Calculated properties

## trigonal Ge$_{2}$SbPTe$_{5}$ [P3m1, no. 156]
rev-vdW-DF2 results
density ρ: 6.145 g/cm³
mean nearest-neighbor separation: 2.931 Å
unit-cell parameter a: 4.172 Å
lattice constant c: 16.78 Å
mean P-site bond distance (CN = 6): 2.881 Å

## InGaAl2N4 [P-4m2]
GGA-PBE results
remark: without LO-TO splitting
highest-frequency Γ mode without LO–TO splitting: 740 1/cm

## tetragonal NbP [I4$_{1}$md, no. 109]
r2SCAN meta-GGA results
arithmetic mean of the Voigt and Reuss shear moduli: 112.7 GPa
VRH Young's modulus: 283.5 GPa
elastic tensor component C$_{11}$: 342.1 GPa
elastic tensor component C$_{12}$: 153.5 GPa
elastic tensor component C$_{13}$: 126.7 GPa
elastic tensor component C$_{33}$: 275.0 GPa
experiment: C11 = 350 GPa (tetragonal non-centrosymmetric, single crystal, 77 K, ultrasound pulse-echo), C33 = 280 GPa (tetragonal, 1.8 K, ultrasound pulse-echo with density)

## Nb3Sn [Pm-3m], -1% biaxial strain in the (111) plane
SevenNet-l3i5 (machine-learned potential) results
volume: 19.0 Å^3/atom
experiment: unstrained Nb3Sn (Pm-3n): volume = 18.49 Å³/atom (diffraction)

## GeSi4C4Sn [Imm2], -1% biaxial strain in the (001) plane
GGA-PBE results
unit-cell parameter a: 3.091 Å
unit-cell edge length b: 17.86 Å
lattice constant c: 4.684 Å
density ρ: 4.519 g/cm³
mean nearest-neighbor separation: 1.982 Å
smallest first-neighbour distance of carbon: 1.873 Å

## tetragonal Pb$_{2}$TiSnO$_{6}$ [P4/mmm, no. 123]
HSE06 hybrid DFT results
calculated E$_{g}$ (direct): 3.075 eV

## alpha-NaAlO2 [R-3m], -0.5% uniaxial strain along [1-100]
GGA-PBE results
static k value: 8.8

## tetragonal Na$_{2}$Ba$_{2}$H$_{3}$F$_{3}$ [P$\bar{4}$m2, no. 115]
PBEsol+D3(BJ) results
remark: doubtful
CBM effective mass: 0.97 mₑ

## monoclinic Zr$_{2}$Ti$_{3}$N$_{5}$ [C2/m, no. 12], P = 4.5 GPa
GGA-PBEsol results
density of electronic states g(E) within roughly 0.2 eV on either side of the Fermi level: 0.391 states/eV per atom

## monoclinic Y$_{2}$ScAlN$_{4}$ [Cm, no. 8]
PET-OMAD-S+D3(BJ) (machine-learned potential) results
volume: 12.0 Å^3/atom

## inverse spinel Mg$_{2}$SnO$_{4}$ [Imma, no. 74]
PBE+D3 results
CBM effective mass: 0.29 mₑ

## ScInAlN3 [Imm2]
DFT-LDA results
remark: doubtful: it includes the strain energy of another functional's geometry
formation energy: -1.39 eV per atom

## trigonal PbSi$_{7}$C$_{8}$ [P3m1, no. 156]
PET-OMat-S (machine-learned potential) results
remark: without LO-TO splitting
highest-frequency Γ mode without LO–TO splitting: 895 1/cm

## SnGe3Se4 [Cc]
rev-vdW-DF2 results
formation energy: -0.30 eV per atom

## orthorhombic CaF$_{2}$ [Pnnm, no. 58]
GGA-PBEsol results
static k value: 6.7
experiment: CaF2 (fluorite, Fm-3m): static permittivity = 6.7 (at 640 kHz)

## zinc blende BP
r2SCAN meta-GGA results
unit-cell parameter a: 4.537 Å
density ρ: 2.973 g/cm³
mean nearest-neighbor separation: 1.964 Å
experiment: a = 4.538 Å (sphalerite, 298 K, low-temperature form), density = 2.89 g/cm³ (sphalerite, 300 K, pycnometry)

## trigonal VSn$_{2}$S$_{6}$ [P$\bar{3}$m1, no. 164], P = 3 GPa
LDA (VWN) results
net magnetic moment μ: 0.12 μB per atom

## orthorhombic ThTiB$_{4}$ [Cmmm, no. 65]
GGA-PBEsol results
volume: 11.2 Å^3/atom

## trigonal PbGaSnH [P3m1, no. 156]
DFT-LDA results
volume: 19.9 Å^3/atom

## monoclinic Nb$_{2}$O$_{5}$ [P2/m, no. 10]
PBE0+D3(BJ) results
calculated E$_{g}$ (direct): 4.583 eV
experiment: Nb2O5 (orthorhombic, Pbam): band gap = 3.5 eV

## trigonal Sn$_{2}$Si$_{5}$Ge [P3m1, no. 156], under uniaxial strain of +0.5% in the [11$\bar{2}$0] direction
r2SCAN meta-GGA results
volume: 23.9 Å^3/atom

## MnBi2S4, sheet
GGA-PBEsol results
unit-cell parameter a: 3.880 Å
mean nearest-neighbor separation: 2.649 Å
thickness d from the bottommost to the topmost atom: 9.517 Å

## monoclinic Zn$_{3}$P$_{2}$O$_{8}$ [C2/c, no. 15]
PET-OMat-S (machine-learned potential) results
volume: 13.7 Å^3/atom
experiment: volume = 12.80 Å³/atom (diffraction)

## rhombohedral AgCrS$_{2}$ [R3m, no. 160], (0001)-plane biaxial strain: +2%
LDA (VWN) results
net magnetic moment μ: 0.75 μB per atom